{"compound": "Cd2CrO4", "space_group": "I4/mmm", "method": "PET-OMat-S (machine-learned potential)", "elastic stiffness coefficient c44 [GPa]": 58.83, "isotropic Poisson ratio (VRH)": 0.358, "isotropic aggregate VP [km s⁻¹]": 5.641, "vt (polycrystal) [km s⁻¹]": 2.653, "Debye temperature (elastic) [K]": 387.4}
{"compound": "B3 ZnO", "method": "PET-OMat-S (machine-learned potential)", "mean atomic volume [Å3/atom]": 12.4, "observed": "ZnO (P63mc): volume 11.90 Å³/atom (293 K, diffraction)"}
{"compound": "TiO2", "system": "2D sheet", "method": "hybrid DFT (HSE06)", "calculated electronic band gap [eV]": 4.25}
{"compound": "InGa5P6", "space_group": "P3m1, No. 156", "method": "PBE0@PBE", "calculated electronic band gap [eV]": 2.36}
{"compound": "Al2TeSe", "space_group": "R3m, No. 160", "method": "DFT (LDA)", "bulk modulus B0 [GPa]": 29}
{"compound": "Mg3CoGe2O8", "space_group": "P21/c", "method": "PBE+U", "mean atomic volume [Å3/atom]": 11.3}
{"compound": "SrLa", "space_group": "Cmmm, No. 65", "method": "DFT (PBEsol)", "volumetric mass density [g cm⁻³]": 4.549, "mean distance to the closest neighbouring atom [Å]": 3.716, "cell length a [Å]": 4.151, "unit-cell edge length b [Å]": 6.164, "unit-cell edge length c [Å]": 6.463, "mean distance between the lanthanum site and the 8 closest atoms [Å]": 3.778}
{"compound": "Hf2TiNb2N5", "space_group": "Immm, No. 71", "system": "+2.25% isotropic strain within the (010) plane", "method": "LDA (VWN)", "calculated electronic band gap [eV]": 0.00}
{"compound": "tetragonal Sr2MgWO6", "system": "-3.6% biaxial strain in (001), no Poisson relaxation", "method": "DFT (PBE)", "minimum optical phonon frequency ω_min at the Γ point (imaginary modes negative) [cm-1]": 94.52, "⟨ε∞⟩": 4.405, "long-wavelength refractive index n∞ averaged over polarisation directions": 2.099, "linear birefringence (e-ray index minus o-ray index)": 0.022}
{"compound": "cubic BaSnO3", "system": "initialized in Pm-3m symmetry", "method": "GW (G₀W₀@PBE)", "calculated direct band gap [eV]": 2.512, "observed": "smallest direct gap 3.5 eV (cubic perovskite, approximate)"}
{"compound": "HfAl", "space_group": "P-6m2, No. 187", "system": "-2% uniaxial strain parallel to [1-100]", "method": "PET-OMat-S (machine-learned potential)", "strain energy [meV atom⁻¹]": 2.156, "applied uniaxial stress (σ > 0 for tension) [GPa]": -1.790}
{"compound": "Ba2ZrSi2O8", "space_group": "P4bm, No. 100", "method": "DFT (PBE)", "volumetric mass density [g cm⁻³]": 4.436, "mean distance to the closest neighbouring atom [Å]": 1.836, "cell length a [Å]": 8.841, "unit-cell edge length c [Å]": 5.267, "average distance from the Zr site to its first coordination shell [Å]": 1.861}